formula  symmetry  system  experiment  method  result
orthorhombic MgSiN2  Pna21  -  band gap = 5.6 eV (wurtzite-type superstructure, orthorhombic, powder, X-ray absorption and emission spectroscopy)  optB88-vdW  theoretical width of the largest electronic gap close to EF 4.316 eV; theoretical E_gap (HOMO-LUMO) 4.316 eV
YNiZn₁₁  P-1, #2  V_Zn× (next to 2 Ni and 8 Zn), 26-site supercell, all Δμ = 0 relative to the elemental phases  -  DFT-r2SCAN  ΔEf 1.25 eV